formula; symmetry; case; theory; remark; highest optical phonon frequency at Γ [cm⁻¹]; experimental value
LiInTe2; P3m1; +0.75% biaxial strain in the (0001) plane; PET-MAD-S 1.6 (machine-learned potential); without LO-TO splitting; 364; -
BaSb2O6; P-31m; +2.4% biaxial strain in the (0001) plane; PBE; without LO-TO splitting; 605; -
NbCo2Ru; P4/mmm; -; SevenNet-0 (machine-learned potential); without LO-TO splitting; 199; -
wurtzite GaSb; -; -; PBE+D4; without LO-TO splitting; 225; GaSb (F-43m): highest zone-centre phonon 226 cm⁻¹ (by Raman scattering, on a bulk sample)
GeSi3; P3m1; +2% biaxial strain in the (10-10) plane; GFN1-xTB (tight binding); without LO-TO splitting; 429; Si0.75Ge0.25 (diamond-type random alloy, Fd-3m): highest zone-centre phonon 502 cm⁻¹ (film, 300 K, Raman scattering)
cubic AlSb; F-43m; P = 4.5 GPa; LDA; without LO-TO splitting; 348; AlSb (F-43m) at ambient pressure: highest zone-centre phonon 319 cm⁻¹ (infrared reststrahlen reflectivity)
orthorhombic Ge2ZrTiO6; Amm2; -; MACE-MPA-0 (machine-learned potential); without LO-TO splitting; 654; -
trigonal Zn6S2Se3Te; P3m1; -; Stillinger-Weber (force field); without LO-TO splitting; 430; -
cubic GeSn5N8; F-43m; -; PET-OMAD-S (machine-learned potential); without LO-TO splitting; 759; -
trigonal Al3AsSb2; P3m1; -; PBEsol; without LO-TO splitting; 353; -
trigonal InGaSb2; P3m1; -; WC; without LO-TO splitting; 208; -
trigonal MgSnN2; P3m1; lattice parameters set to MgGeN2 values; PBEsol; without LO-TO splitting; 762; -
RuAl2; I4/mmm; -; MACE-MPA-0 (machine-learned potential); without LO-TO splitting; 419; -
tetragonal MoAl2; P4/mmm; ε_biax = -1.5% in the (001) plane; EAM (force field); without LO-TO splitting; 268; -
monoclinic Y2ScInN4; P2/m; -; MACE-MPA-0+D3(BJ) (machine-learned potential); without LO-TO splitting; 573; -
rhombohedral InGaPAs; R3m; ε_biax = -1.5% in the (0001) plane; PET-MAD-S 1.6 (machine-learned potential); without LO-TO splitting; 322; -
rhombohedral RuFe3Si4; R3; -; PBEsol; without LO-TO splitting; 476; -
HfVCN; R3m; -; PET-MAD-S 1.6 (machine-learned potential); without LO-TO splitting; 704; -
rutile GeO2; P42/mnm; -; LDA; without LO-TO splitting; 841; highest zone-centre phonon 870 cm⁻¹ (rutile, single crystal, B2g, Raman)
rhombohedral MgHgS2; R3m; ε_biax = -3% in the (0001) plane; vdW-DF-cx; without LO-TO splitting; 359; -
PbZn2SeTe2; Cm; -; r2SCAN; without LO-TO splitting; 199; -
monoclinic GeSn2N4; P21/m; applied [100]–[010] shear of +3.6%; MACE-MPA-0 (machine-learned potential); without LO-TO splitting; 746; -
orthorhombic Ag2PdO2; Immm; P = 8 GPa; WC; without LO-TO splitting; 500; -
tetragonal Na3NbO8; I-42m; -; MACE-MPA-0 (machine-learned potential); without LO-TO splitting; 854; -